Computed values

Compound & Symmetry & Case & Theory & Result & experimental value \\
\hline
La$_{2}$H$_{3}$O & Pn$\bar{3}$m, no. 224 & (111) face & r2SCAN+rVV10 & work function 2.37 eV & - \\
chalcopyrite MgGeP$_{2}$ & - & - & AMSET without the carriers' screening of phonons (r2SCAN's bands fitted to HSE06's, with spin-orbit coupling) & polar optical phonon (POP) fraction of intrinsic hole scattering at 300 K 91 %; p-type power factor anisotropy at 300 K (AMSET, best-axis peak over worst-axis value at the same doping) 1.2; (S²σ)_max for hole doping along the highest-PF axis (AMSET, T = 300 K) 10.6 μW/(cm K²); AMSET-predicted p-type electrical conductivity at a carrier density of 10¹⁹ cm⁻³ and T = 300 K 142 S/cm; AMSET carrier mobility at a p-type doping level of 10¹⁹ cm⁻³ and T = 300 K 89 cm²/(V s) & - \\
Pt7Cu5 & C2/m & - & r2SCAN+rVV10, with independent particles & film k at 365 nm 2.81; film RI at 365 nm 1.61 & - \\
Th$_{3}$Cd$_{2}$C & Cmmm, no. 65 & (010) face & r2SCAN & E$_{surf}$ 0.92 J/m2 & - \\
NaGdBi & I4/mmm, no. 139 & - & r2SCAN+rVV10 & volume per atom 32.8 Å³/atom & - \\
ZrTe$_{4}$ & P4/mcc, no. 124 & (110) face & r2SCAN & E$_{surf}$ 0.12 J/m2 & - \\
Sr$_{2}$PdSi$_{3}$ & P6/mmm, no. 191 & - & r2SCAN & modulus of rigidity 45 GPa; Young's modulus of elasticity 110 GPa & - \\
AuScO2 & R-3m & - & Boltzmann equation in the hybrid HSE06 & κ$_{C}$/(κ$_{P}$ + κ$_{C}$) at 300 K (phonon BTE, HSE06) 0.67 %; ratio of maximum to minimum directional lattice thermal conductivity at 300 K from the Boltzmann transport equation with HSE06 1.62; lowest directional lattice thermal conductivity at 300 K from the Boltzmann transport equation with HSE06 17.70 W/mK; mean relative phonon linewidth at 300 K (HSE06) 1.4 %; orientation-averaged phonon thermal conductivity at 300 K calculated with the HSE06 hybrid functional 21.38 W/mK & - \\
Sr3Ga2As4 & C2/c & - & HSE06 with spin-orbit coupling where it matters, at 300 K & valence-band DOS effective mass m$_{d}$* from HSE06 0.35 m0 & - \\
Hf2InC MAX phase & P63/mmc & - & r2SCAN & minimum over directions of the r2SCAN phonon-limited resistivity ρ at 300 K 9.14 micro-ohm cm & - \\
Tl$_{4}$SnS$_{4}$ & P2$_{1}$/c, no. 14 & - & HSE06 & calculated minimum direct band gap 2.57 eV; calculated band gap including spin-orbit coupling 2.33 eV; ρ$_{calc}$ 6.36 g/cm3; signed distance to the hull of all other phases (positive above) -30 meV atom⁻¹ & band gap = 1.31 eV, band gap = 2.0 eV, density = 6.8 g/cm³ (monoclinic, calculated from X-ray cell) \\
CsZnTiOF$_{5}$ & Imma, no. 74 & temperature: 600, doping: 21 & a constant relaxation time in r2SCAN with spin-orbit coupling & thermoelectric power for 10²¹ electrons/cm³ at 600 K assuming a constant relaxation time -194 μV K⁻¹; CRTA Seebeck coefficient α at a p-type doping level of 10²¹ cm⁻³ and 600 K 173 μV K⁻¹ & - \\
KPtAg & Imma, no. 74 & - & r2SCAN, intrinsic part, bands filled at 300 K & collinear spin Hall conductivity from r2SCAN with spins parallel to the spin current 64 ħ/e S/cm; intrinsic spin Hall conductivity calculated with r²SCAN 75 ħ/e S/cm & - \\
Ga$_{7}$BN$_{8}$ & Cm, no. 8 & - & Boltzmann equation in r2SCAN & κ$_{L}$,max/κ$_{L}$,min at 300 K (r2SCAN, BTE) 1.16; worst-direction phonon thermal conductivity k$_{ph}$ at 300 K (Boltzmann transport, r2SCAN) 45.69 W/mK; r2SCAN average phonon linewidth-to-frequency ratio at 300 K 0.5 %; average lattice thermal conductivity at 300 K (r2SCAN) 49.02 W/mK & - \\
La$_{3}$Ni$_{4}$ & Cmcm, no. 63 & - & r2SCAN+rVV10 & volume per atom 19.7 Å³/atom & - \\
LuGaO$_{3}$ & P6$_{3}$cm, no. 185 & - & r2SCAN+rVV10 & static relative permittivity 11.9 & - \\
Th5CSb3 & P63/mcm & - & r2SCAN & enthalpy of formation -0.91 eV/atom & - \\
Al$_{2}$Te$_{4}$O$_{11}$ & Pc, no. 7 & (10$\bar{1}$) face & r2SCAN & E$_{surf}$ 0.72 J/m2 & - \\
TbBS$_{3}$ & Pna2$_{1}$, no. 33 & - & r2SCAN & enthalpy of formation -1.44 eV/atom & - \\
CaCu(SeO$_{3}$)$_{2}$ & C2/c, no. 15 & - & r2SCAN+U & enthalpy of formation -1.50 eV/atom & - \\
NbRhGe & Pnma, no. 62 & (012) face & r2SCAN & E$_{surf}$ 2.20 J/m2 & - \\
Sc$_{2}$(CN$_{2}$)$_{3}$ & R$\bar{3}$c, no. 167 & - & r2SCAN+rVV10 & volume per atom 13.3 Å³/atom & - \\
ZnAl2Se4 & I-4 & - & r2SCAN+rVV10 & volume per atom 23.8 Å³/atom & volume = 23.58 Å³/atom (diffraction) \\
Ge4Se3S & P-1 & - & phonons at Γ and the response to a field (r2SCAN+rVV10) & ε$_{static}$ as supplied to AMSET 19.0; effective polar optical phonon energy ħω_po 27 meV & - \\